Simulation summary

Compound; Space group; Case; Theory; Remark; Result; experiment
LaMg5P4; P-3m1; -; r2SCAN meta-GGA; metallic, and in good metals electrons carry most of the heat; "bulk over shear modulus 1.88; longitudinal sound speed 6.21 km/s; transverse sound speed 3.46 km/s; mean sound speed 3.86 km/s; Debye temperature 417 K; minimum lattice thermal conductivity 0.96 W/(m K)"; -
Y3RuCu2; P4/mmm; -; r2SCAN meta-GGA; -; "permittivity at 633 nm (ε1) -2.0; permittivity at 633 nm (ε2) 15"; -
Sr3Au8Bi; R3m; -; r2SCAN meta-GGA; -; "permittivity at 633 nm (ε1) -7.7; permittivity at 633 nm (ε2) 18"; -
Al₂Pd₂Pt; Cmc2₁, #36; -; r2SCAN meta-GGA; -; "absorption of a small sphere in water (400 to 700 nm) 20 μm²/μm³; absorption of a small sphere in water (700 to 1350 nm) 5.4 μm²/μm³"; -
Cl₃InMn; C2/m, #12; -; HSE06 hybrid DFT; -; calculated least direct gap 3.42 eV; -
AuNiPdSc; I-4m2, #119; -; r2SCAN meta-GGA; -; energy of formation -0.60 eV per atom; -
BeCaCl₅K; C2/c, #15; -; r2SCAN+rVV10; -; "energy above hull 34 meV/atom; cohesive energy 3.96 eV/atom; density 2.09 g/cm³"; -
Bi₃Mg₄; I-43d, #220; -; r2SCAN+rVV10; -; "unscreened plasma energy of free electrons 3.18 eV; lowest plasmon 13.60 eV; sunlight absorbed by an opaque piece 47 %; daylight through a 10 nm film 19 %; mean interband ε2 from 800 to 2500 nm 20"; -
F₆LiMo; C2/m, #12; -; r2SCAN+U; -; mean spins with what they induce (Mo) 1 μB; -
S₅Sr₂ZnZr; Cmc2₁, #36; -; r2SCAN meta-GGA; -; "gap slope with pressure -48.1 meV/GPa; calculated gap slope with log volume 2.47 eV; calculated least direct gap slope with log volume 2.25 eV; hydrostatic bulk modulus 51.4 GPa"; -
Ag₂Cl₂I; Immm, #71; -; r2SCAN+rVV10; -; "interband ε2 (3 eV) 0.19; interband ε2 (5 eV) 2.7"; -
Al₃Ba₂Pd₂; C2/m, #12; -; r2SCAN meta-GGA; -; "mean Bader basin volume (Ba) 29.0 Å³; mean Bader basin volume (Pd) 31.2 Å³; mean Bader basin volume (Al) 16.8 Å³"; -
Li₃NaSe₆Th₂; C2/m, #12; -; HSE06 hybrid DFT; -; calculated band gap 2.18 eV; -
Sr5NbN4F2; Amm2; -; r2SCAN meta-GGA; -; "bulk over shear modulus 2.32; longitudinal sound speed 4.79 km/s; transverse sound speed 2.50 km/s; mean sound speed 2.80 km/s; Debye temperature 313 K; minimum lattice thermal conductivity 0.77 W/(m K)"; -
Al₅CaRh; P4/mmm, #123; -; r2SCAN meta-GGA; -; "wavelength (dip in reflectance) 740 nm; reflectance (dip in reflectance) 56 %"; -
AgNaSe₃Sn; P2₁/m, #11; -; r2SCAN+rVV10; -; energy of formation -0.58 eV per atom; -
Co₂Ga₃Ni; P-3m1, #164; -; r2SCAN meta-GGA; -; "states at the Fermi level per eV per atom of its element (Co 3d) 0.37; states at the Fermi level per eV per atom of its element (Ni 3d) 0.27; states at the Fermi level per eV per atom of its element (Ga 4s) 0.021; states at the Fermi level per eV per atom of its element (Ga 4p) 0.13"; -
Ag₆Au₃Sn; P2₁/m, #11; 119Sn Mössbauer spectrum; r2SCAN meta-GGA; -; isomer shift against CaSnO3 or SnO2 (Sn) 2.28 mm/s; -
AgGe₄IrLa₂; Amm2, #38; -; r2SCAN meta-GGA; -; resistivity times mean free path along worst axis 53.2 ×10⁻¹⁶ Ω m²; -
Na2Ir(OH)6; P-1; -; r2SCAN+rVV10; -; "mean Bader charge (Na) 0.88 e; mean Bader charge (Ir) 1.81 e; mean Bader charge (O) -1.16 e; mean Bader charge (H) 0.57 e"; -
Br₄KP; P2₁/c, #14; -; r2SCAN+rVV10; -; volume 32.9 Å³ per atom; -
RhIrGe4; C2/c; -; r2SCAN meta-GGA; -; "mean Bader basin volume (Rh) 18.4 Å³; mean Bader basin volume (Ir) 21.1 Å³; mean Bader basin volume (Ge) 15.8 Å³"; -
Ag₈Cr; I4/mmm, #139; -; r2SCAN meta-GGA; -; "colour CIELAB (L*) 91; colour CIELAB (a*) 1; colour CIELAB (b*) 3; colour CIELAB (C*) 3"; -
GaNScY₂; P4/mmm, #123; -; r2SCAN meta-GGA; -; "mean Bader charge (Y) 1.52 e; mean Bader charge (Sc) 1.41 e; mean Bader charge (Ga) -2.37 e; mean Bader charge (N) -2.10 e"; -
C₁₆H₁₆N₂O₂S₂; C2/c, #15; -; r2SCAN+rVV10; -; "electron mass (along [10−1]) 2.9 m_e; electron mass (at 18° from [101]) 7.8 m_e; electron mass (along b) 22 m_e"; -
Co₂SrZn₃; P6/mmm, #191; -; r2SCAN meta-GGA; -; "interband ε2 (3 eV) 7.9; interband ε2 (5 eV) 5.6"; -
SrAgIn2; R-3m; -; r2SCAN meta-GGA; -; "width of hyperbolic range 0.00 eV; mean interband ε2 from 800 to 2500 nm 27"; -
LiAcPt2Si2; P-3m1; -; r2SCAN meta-GGA; -; resistivity times mean free path along worst axis 17.5 ×10⁻¹⁶ Ω m²; -
EuTiO₃ (europium(II) titanate); I4/mcm, #140; -; r2SCAN meta-GGA; -; net moment 0.00 μB per atom; saturation moment per atom 1.346 μB (perovskite, slightly tetragonal at low temperature, powder, SQUID magnetometry)
La6Ru2Ir; C2/m; -; r2SCAN meta-GGA; -; "plasma frequency 2.35 eV; rms Fermi velocity 2.75 ×10⁵ m/s; resistivity times mean free path 26.7 ×10⁻¹⁶ Ω m²; lowest plasma frequency 1.97 eV; highest plasma frequency 2.63 eV; resistivity times mean free path along best axis 23.0 ×10⁻¹⁶ Ω m²"; -
CuLaSi₂; Cmcm, #63; -; r2SCAN meta-GGA; -; "colour CIELAB (L*) 77; colour CIELAB (a*) 2; colour CIELAB (b*) -1; colour CIELAB (C*) 2"; -
Cl₆Fe₂K; P-1, #2; -; r2SCAN+U+rVV10; -; "electrons per atom (filled shells, K 3p) 6.0; band centre from the valence band top (filled shells, K 3p) -12.22 eV; electrons per atom (filled shells, Fe 3d) 6.0; band centre from the valence band top (filled shells, Fe 3d) -4.85 eV; electrons per atom (filled shells, Cl 3p) 5.6; band centre from the valence band top (filled shells, Cl 3p) -2.50 eV"; -